{"formula": "TiMoN2", "sg": "P-6", "case": "+3% biaxial strain in the (0001) plane", "xc": "optB88-vdW", "average DOS within approximately ±0.4 eV of the Fermi level [states/eV per atom]": 0.202}
{"formula": "GdAuIn", "sg": "P-62m", "xc": "GGA-PBE", "mean atomic volume [Å3/atom]": 23.8, "lab value": "volume = 22.68 Å³/atom (diffraction)"}
{"formula": "villiaumite (sodium fluoride)", "xc": "GW (G0W0 from PBE)", "calculated lowest direct bandgap [eV]": 11.14, "lab value": "band gap = 11.5 eV (approximate value)"}
{"formula": "HfZr3C2N2", "sg": "Pmm2", "case": "on the lattice of HfTi3C2N2", "xc": "GGA-PBEsol", "calculated Eg [eV]": 0.00}
{"formula": "fcc nickel", "xc": "r²SCAN", "magnetic moment [μ_B/atom]": 0.75, "lab value": "saturation moment per atom = 0.6 μB (bulk value)"}
{"formula": "W3AlC2", "sg": "P63/mmc", "case": "in the unit cell of Ta3AlC2", "xc": "GGA-PBE", "mean nearest-neighbor separation [Å]": 2.285, "average W-site bond length (first coordination sphere) [Å]": 2.180}
{"formula": "wurtzite InN", "sg": "P63mc", "case": "+0.5% biaxial strain in the (0001) plane", "xc": "MACE-MPA-0 (machine-learned potential)", "lowest zone-center optical phonon frequency (negative if imaginary) [1/cm]": 91.76}
{"formula": "BiSbSe3", "sg": "R3m", "xc": "DFT-LDA", "mean atomic volume [Å3/atom]": 26.4}
{"formula": "beta-trisilicon tetranitride", "sg": "P63/m", "case": "initial space group P63/m", "xc": "r²SCAN", "mean atomic volume [Å3/atom]": 10.4, "lab value": "volume = 10.39 Å³/atom (150 K, diffraction)"}
{"formula": "InGa2P2As", "sg": "Imm2", "case": "+2.4% axial strain along [100] at fixed cross-section", "xc": "GFN1-xTB (tight binding)", "ΔE vs. the undeformed cell [meV per atom]": 4.727, "applied uniaxial stress (σ > 0 for tension) [GPa]": 2.594}
{"formula": "Y2Sc5N7", "sg": "R-3m", "case": "(0001) biaxial strain, ε = -2.25%", "xc": "GGA-PBEsol", "ΔE vs. the undeformed cell [meV per atom]": 18.07, "mean in-plane stress σ∥ (positive = tensile) [GPa]": -10.81}
{"formula": "W2MoTi3Si3", "sg": "I4mm", "xc": "GGA-PBEsol", "average DOS within approximately ±0.2 eV of the Fermi level [states/eV per atom]": 0.812}
{"formula": "In2GaPAs2", "sg": "Cm", "case": "(001) biaxial strain, ε = -2%", "xc": "DFT-LDA", "mean atomic volume [Å3/atom]": 24.2}
{"formula": "FeCu3Co4Mn4Ni4", "sg": "I4mm", "case": "at 2.5 GPa", "xc": "GGA-PBE", "magnetic moment [μ_B/atom]": 1.30}
{"formula": "NbRu2Al", "sg": "Fm-3m", "xc": "r²SCAN", "mean atomic volume [Å3/atom]": 14.6, "lab value": "volume = 14.43 Å³/atom (diffraction)"}
{"formula": "gallium monosulfide", "sg": "R3m", "case": "uniaxial strain ε = +3.6% along [0001]", "xc": "PBEsol+D3(BJ)", "conduction-band effective mass [m_e]": 0.44}